Calculations on niobium pentoxide in P2_1/m, #11 with r2SCAN (remark: doubtful: it includes the strain energy of another functional's geometry) yield an E_form of -2.88 eV atom⁻¹. Measurements on Nb2O5 (phase not stated) find a formation enthalpy of -1900.8 kJ/mol (298 K).

Calculations on MgLa4P4O in P-43m, #215 with HSE03 yield a calculated Eg^dir of 0.484 eV.

Calculations on Li2Ca2SbAs in Pmm2, #25 with PBE yield a calculated electronic band gap of 0.00 eV.

Calculations on GaAl2PAs2 in P3m1, #156 with PBEsol yield a lattice parameter a of 3.964 Å, a c lattice constant of 9.698 Å, a mass per unit volume of 3.832 g/cc, a mean NN distance of 2.411 Å, a shortest Ga–X distance (X in the first shell) of 2.438 Å and a distance from gallium to the furthest atom in its first coordination sphere of 2.448 Å.

With PBEsol, we obtain for ThPt2 in Fd-3m, #227 a lowest ω_opt(Γ) (< 0 if imaginary) of 29.48 1/cm.

With PBEsol, we obtain for hexagonal InGaO3 in P63/mmc (on the lattice of LuGaO3) a directionally averaged hole effective mass (harmonic mean) of 1.484 m0.

With PET-OMat-S (machine-learned potential), we obtain for ordered Si0.125Ge0.875 in Pmm2, #25 an E_form of 0.01 eV atom⁻¹.

With PW91, we obtain for silicon carbide in P3m1, #156 an atomic volume of 10.6 A^3/atom. In the lab, SiC (R3m) shows a volume of 10.33 Å³/atom (diffraction).

With PBEsol, we obtain for ordered Ge0.5Si0.5C in P3m1, #156 (biaxial ε∥ = +2.4%, (11-20) plane) (remark: doubtful) a strain energy of 19.55 meV atom⁻¹.

Calculations on PtTa4C4Sn in P3m1, #156 with AM05 (remark: doubtful: it includes the strain energy of another functional's geometry) yield an E_form of 0.17 eV atom⁻¹.

Calculations on AlB3N2P2 in Cm with PBEsol yield an E_form of -0.51 eV atom⁻¹.

Calculations on CoPtPdNi in Pmmm, #47 with vdW-DF-cx yield a total magnetic moment per atom of 0.83 μB per atom.

Calculations on MnP-type nickel monosilicide (+1% axial strain in the [010] direction) with PBE yield a density of states within about 0.2 eV of the Fermi energy of 0.253 states/eV per atom, a strain energy of 0.395 meV atom⁻¹ and a uniaxial stress (tension positive) of 1.016 GPa.

Calculations on Cu2InAlO4 in C2/m, #12 with LDA yield an atomic volume of 11.5 A^3/atom.

With PBEsol, we obtain for ordered Zr0.5Hf0.5O2 in P2_1, #4 an average nearest-neighbor distance at the 7-coordinate Hf site of 2.136 Å.

Calculations on Sr2NbTiO6 in P4/mmm, #123 (biaxial ε∥ = +1.5%, (110) plane) with PBEsol yield an out-of-plane strain ε⊥ for the (110) orientation of -1.111 %.

Calculations on Pb2Sn2S3Se in Pm, #6 with PBEsol yield an E_form of -0.50 eV atom⁻¹.

With LDA, we obtain for a free-standing 2D crystal of ordered ReS1.5Se0.5 (at the lattice parameters of W2S3Se) a density of states within about 0.2 eV of the Fermi energy of 0.364 states/eV per atom.

Calculations on ordered Si0.5Ge0.5 in Cm, #8 ((001) plane strained biaxially by +3%, remaining dimensions unchanged) with Tersoff (force field) yield a strain energy of 23.92 meV atom⁻¹ and a mean in-plane stress (negative in compression) of 5.615 GPa.

Calculations on a free-standing 2D crystal of SnVS2Se2 with LDA yield a density of states within about 0.2 eV of the Fermi energy of 0.448 states/eV per atom and a largest local spin magnetic moment μ_spin of 0.000 μ_B.

Calculations on Sn4S3Se3Te2 in P3m1, #156 (at the lattice parameters of Mo4S3Se3Te2) with PBE+D3(BJ) yield a mean NN distance of 2.689 Å and an average nearest-neighbor distance at the 6-coordinate Sn site of 2.784 Å.

Calculations on Si2CGe in P3m1, #156 with PBEsol yield an atomic volume of 14.9 A^3/atom.

Calculations on germanium dioxide in I4_1/amd, #141 with PBE+D3 yield a calculated Eg^dir of 2.622 eV. When GeO2 (rutile, P42/mnm) is measured, the band gap is 4.68 eV.

With PBE+D3(BJ), we obtain for LiAu2 in Cmmm, #65 (remark: doubtful: it includes the strain energy of another functional's geometry) an E_form of -0.30 eV atom⁻¹.